DFT results

At the r2SCAN level, K4W3O10 in I4/mmm shows a net magnetic moment μ of 0.00 μB per atom. At the r²SCAN+U level, Cs2CuV2O8 in P21 (element: O) shows an E<sub>f</sub>(V_O) at the surface of 1.01 eV. According to r2SCAN, Fe<sub>3</sub>Co<sub>4</sub>Al in #229 has an RMS Fermi velocity v<sub>F</sub>,rms of 7.95 10⁵ m/s, an ω<sub>p</sub> (E ∥ a) of 5.30 eV, a plasma frequency along the b axis of 5.30 eV and a plasma energy along the c direction of 5.30 eV. At the r2SCAN level, the (001) surface plane of TbZr<sub>2</sub>Ru<sub>3</sub> in #123 (another cut of the same face) shows a γ<sub>surf</sub> of 2.08 J/m^2. According to r2SCAN, Ag<sub>7</sub>Nb<sub>8</sub>O<sub>24</sub> in #146 (remark: the magnetic order is undecided) has a maximum local moment m<sub>max</sub> of 0.10 Bohr magnetons, a magnetisation μ<sub>0M</sub> of 0.02 T, an absolute spin polarisation at the Fermi level of 64 % and an energy by which FM order is favored over the best competing order of 3 meV per magnetic atom. According to r²SCAN+rVV10, the (221) surface plane of cesium tin triiodide in #127 has a γ<sub>surf</sub> of 0.20 J/m^2. According to r2SCAN, Ir<sub>2</sub>Al in #10 has a ΔE<sub>f</sub> of -0.61 eV/atom. At the r²SCAN+rVV10 level, the (0001) surface plane of InHf<sub>2</sub>AsTe<sub>2</sub> in #164 shows an E<sub>vac</sub> − E<sub>F</sub> of 3.36 eV. According to r²SCAN+rVV10, Tm<sub>2</sub>O<sub>2</sub>(CN<sub>2</sub>) in #164 has an average volume per atom of 13.1 Å³ per atom. At the the study of adsorption in HSE06 (starting from r²SCAN's structures) level, the (0001) surface plane of AgScZrTiTe<sub>6</sub> in #149 shows an E<sub>ads</sub> of CO (HSE06) of -0.58 eV. Measurements on LaBiOS2 (tetragonal layered, CeOBiS2 type, P4/nmm) find a band gap of 1.0 eV (powder, diffuse reflectance). At the HSE06 level, LaBiOS<sub>2</sub> in #12 shows a theoretical energy band gap of 1.29 eV. At the r²SCAN+rVV10 level, the (110) surface of In2SnTe in I-42d shows a VBM depth below vacuum of 4.67 eV. According to r2SCAN, the (100) surface plane of Mn<sub>11</sub>Pd<sub>21</sub> in #123 has a γ<sub>surf</sub> of 1.65 J/m^2. According to TASK, ScTa<sub>3</sub>N<sub>6</sub> in #206 has a theoretical TASK band gap indirectness (E<sub>dir</sub> − E<sub>g</sub>) of 0.16 eV. According to r2SCAN, Ir<sub>36</sub>Zn<sub>36</sub>B in #156 has a mass per unit volume of 15.31 g/cm3, a decomposition energy ΔE<sub>d</sub> (compound minus competing phases) of 43 meV/atom, a cohesive energy E<sub>c</sub> of 4.50 eV/atom and a DOS at E<sub>F</sub> of 0.28 per eV per atom. At the r2SCAN level, MgAl<sub>2</sub>SiN<sub>4</sub> in #31 shows an incompressibility of 199 GPa. Experiment gives K2Si4O9 (phase not stated) a formation enthalpy of -4315.8 kJ/mol (298 K). At the r2SCAN level, potassium tetrasilicate in #82 shows a ΔE<sub>f</sub> of -2.84 eV/atom. At the r2SCAN level, In<sub>6</sub>IrO<sub>12</sub> in #148 shows an incompressibility of 170 GPa. At the HSE06 level, Ni3Al4O9 in C2/m shows a K<sub>HSE06</sub> of 188 GPa, a shear modulus (HSE06) of 103 GPa and an E (HSE06) of 261 GPa. At the HSE06 level, ordered ZnTe<sub>0.8</sub>Se<sub>0.2</sub> in #4 shows a theoretical energy band gap of 2.25 eV. According to r2SCAN, Cs6BaBi4Zr4O18 in P2/m has a shear elastic modulus of 26 GPa and a Young's modulus of elasticity of 64 GPa. According to r2SCAN, BaSiP<sub>2</sub> in #122 has a net magnetic moment μ of 0.00 μB per atom. Measurements on PrB4 (P4/mbm) find a saturation moment per atom of 0.42 μB (magnetization). According to r2SCAN, PrB4 in P4/mbm (remark: 4f moments left out) has a net magnetic moment μ of 0.00 μB per atom. According to HSE06, alpha-PbO2-type stannic oxide in #60 has a net magnetic moment μ of 0.00 μB per atom.